Simulation summary

Task: estimate the PBE result for Ta3TiC4 in Pmmm (uniaxial strain ∥ [010]: +1.5%).
Answer: a 3.137 angstrom, b-axis lattice constant 4.519 angstrom, unit-cell parameter c 6.271 angstrom, ρ_calc 11.93 g/cc, mean nearest-neighbor separation 2.210 angstrom and minimum distance from C to its nearest neighbors 2.201 angstrom

Task: estimate the WC result for SrInPb in Pnma.
Answer: density of states N(E) averaged over approximately EF ± 0.4 eV 0.401 states/eV per atom

Task: estimate the PBE result for TiMoSi in P-62m (in the TiCoSi lattice).
Answer: density of states N(E) averaged over approximately EF ± 0.2 eV 0.871 states/eV per atom

Task: estimate the SCAN result for a two-dimensional crystal of gallium(III) nitride.
Answer: EA 2.95 eV

Task: estimate the LDA (VWN) result for LiFeP in P4/nmm.
Answer: density of states N(E) averaged over approximately EF ± 0.2 eV 0.507 states/eV per atom

Q: What does B3LYP give for t-hafnium dioxide?
A: The computed E_gap is 6.63 eV.
When HfO2 (phase not stated) is measured, the band gap is 5.9 eV.

Task: estimate the B3LYP result for zinc-blende AlP in F-43m (+1.6% uniaxial strain along [110]).
Answer: computed smallest direct gap 4.539 eV
When unstrained AlP (F-43m) is measured, the smallest direct gap is 3.6 eV (298 K, at zone centre).

Task: estimate the PBEsol result for GaInO3 in R-3.
Answer: volume 11.2 Å³ per atom
Experiment gives GaInO3 (P63/mmc) a volume of 11.42 Å³/atom (diffraction).

Task: estimate the PBEsol result for Hf3Mo3Sn2 in R32 (under biaxial strain of +2.4% in the (11-20) plane).
Answer: density of states N(E) averaged over approximately EF ± 0.2 eV 1.021 states/eV per atom, strain energy 12.62 meV/atom and average in-plane stress (σxx + σyy)/2 (tensile > 0) 4.530 GPa

Task: estimate the PBE result for TaTiWC3 in I4mm.
Answer: ρ_calc 11.66 g/cc, mean nearest-neighbor separation 2.143 angstrom, a 3.107 angstrom, unit-cell parameter c 13.24 angstrom and ⟨dNN⟩ (Ti site, 6-fold coordination) 2.199 angstrom

Q: What does MACE-MPA-0 (machine-learned potential) give for Ge2ZrNbO6 in Pmm2?
A: The volume is 14.4 Å³ per atom.

Task: estimate the PBE result for Ta4VC5 in I4/mmm (+3% [100] uniaxial strain, lateral dimensions fixed).
Answer: density of states N(E) averaged over approximately EF ± 0.2 eV 0.436 states/eV per atom, strain energy 16.93 meV/atom and applied uniaxial stress (σ > 0 for tension) 16.21 GPa